formula & space group & system & lab value & functional & result \\
\hline
Ba2NiPdO5 & P-1 & - & - & r2SCAN+U & formation energy -1.87 eV per atom \\
ThSiO4 & I41/amd & - & formation enthalpy -2144 kJ/mol (powder, 298 K, oxide melt solution calorimetry) & PBE0 & formation energy -3.52 eV per atom \\
Ti4Si & R-3m & nonmagnetic calculation & - & DFT (r2SCAN) & volume 15.9 Å³ per atom \\
Ni2AlZr2N5 & Pc & - & - & DFT (r2SCAN) & density 6.09 g/cm³; energy above competing phases 130 meV/atom; cohesive energy 5.86 eV/atom \\
BaMnSc2S5 & Pnnm & - & - & DFT (r2SCAN) & density 3.64 g/cm³; energy above competing phases 12 meV/atom; cohesive energy 5.16 eV/atom \\
high-pressure rhombohedral KClO3 & - & - & - & the RPA on two polymorphs & correction by the RPA to the energy above the start 0.0 meV per atom; energy above the start by the RPA 0.0 meV per atom \\
YMn3O5 & P3m1 & - & - & DFT (r2SCAN) & shear modulus 45 GPa; Young's modulus 122 GPa \\
Au2TaSbO6 & C2/m & - & - & SCAN & calculated band gap 1.25 eV \\
CsIn4Bi3 & P-3m1 & - & - & r2SCAN+rVV10 & shear modulus 11 GPa; Young's modulus 28 GPa \\
Cu4Cd4MnFe3Sn4O20 & Pmm2 & - & - & r2SCAN+U & calculated band gap 1.00 eV \\
BaMg5Bi4 & P-3m1 & - & - & r2SCAN+rVV10 & formation energy -0.54 eV per atom \\
LiAlB4C4 & P2_1/c & - & - & derived from diffusion Monte Carlo on cohesion (with LDA's fixed nodes) and from the RPA on formation and cohesion (on r2SCAN's orbitals) & shortfall of the RPA's cohesive energy 0.37 eV per atom \\
SrCaAgF5 & P4/nmm & - & - & PET-MAD, harmonic, on a structure that the potential relaxed and DFT didn't & lowest optical phonon at Γ (negative if imaginary) by a learned potential 43 cm⁻¹; highest phonon at Γ without the LO shift by a learned potential 406 cm⁻¹; lowest phonon among the waves that double the cell (negative if imaginary) by a learned potential -5 cm⁻¹; top of the phonon spectrum by a learned potential 407 cm⁻¹ \\
BaCaNi3Ge2(001) & Pmma & nonmagnetic calculation & - & DFT (r2SCAN) & work function 2.16 eV \\
BiScO2 & P6_3/mmc & - & - & r2SCAN+rVV10 & volume 15.8 Å³ per atom \\
alpha-V2O5 & Pmmn & - & density 3.357 g/cm³ (rhombic, 291 K), cohesive energy 3802 kJ/mol (orthorhombic, atomization energy at 0 K) & r2SCAN+rVV10 & density 3.50 g/cm³; energy above competing phases 13 meV/atom; cohesive energy 5.94 eV/atom \\
ScMnAl2Si2 & P63/mmc & - & - & DFT (r2SCAN) & largest atomic moment 1.28 μB; magnetisation 0.01 T; size of the spin polarisation at Fermi level 24 %; lead of parallel spins over the best other order -16 meV per magnetic atom \\
CoPd7S2 & P1 & - & - & DFT (r2SCAN) & calculated band gap 0.00 eV \\
Cu5Si2 & P4/mmm & - & - & DFT (r2SCAN) & density 7.16 g/cm³; energy above competing phases 125 meV/atom; cohesive energy 4.06 eV/atom; states at Fermi level 0.28 per eV per atom \\
FeIn2Se3S & P1 & - & - & r2SCAN+rVV10 & calculated band gap 0.26 eV \\
Co2N & Cmmm & - & Co2N (Pnnm): density 7.66 g/cm³ (X-ray density) & DFT (r2SCAN) & density 7.72 g/cm³; energy above competing phases 183 meV/atom; cohesive energy 4.57 eV/atom; states at Fermi level 0.59 per eV per atom \\
CrTiF8 & Cmm2 & - & - & r2SCAN+U+rVV10 & volume 11.8 Å³ per atom \\
MnFe2Ni9 & P-3m1 & - & - & DFT (r2SCAN) & volume 11.0 Å³ per atom \\
Zn3MoO6 & P3 & - & - & DFT (r2SCAN) & volume 17.4 Å³ per atom \\
AcN & Fm-3m & - & - & DFT (r2SCAN) & volume 21.2 Å³ per atom \\
TiV2O4 & Pnma & - & - & r2SCAN+U & shear modulus 55 GPa; Young's modulus 144 GPa \\
YInTiO5 & Pnma & - & - & DFT (r2SCAN) & formation energy -3.02 eV per atom \\
Pd3H2 & Immm & - & - & DFT (r2SCAN) & formation energy -0.06 eV per atom \\
LaNdCo2 & R3m & - & - & DFT (r2SCAN) & formation energy -0.03 eV per atom \\
Mn2Ni2GaAs & P2_1/m & - & - & DFT (r2SCAN) & formation energy -0.35 eV per atom \\
Au6AlSi & P21 & - & - & DFT (r2SCAN) & volume 18.0 Å³ per atom \\
ZrPd3 & Pm-3m & - & - & DFT (r2SCAN) & net magnetic moment 0.00 μB per atom \\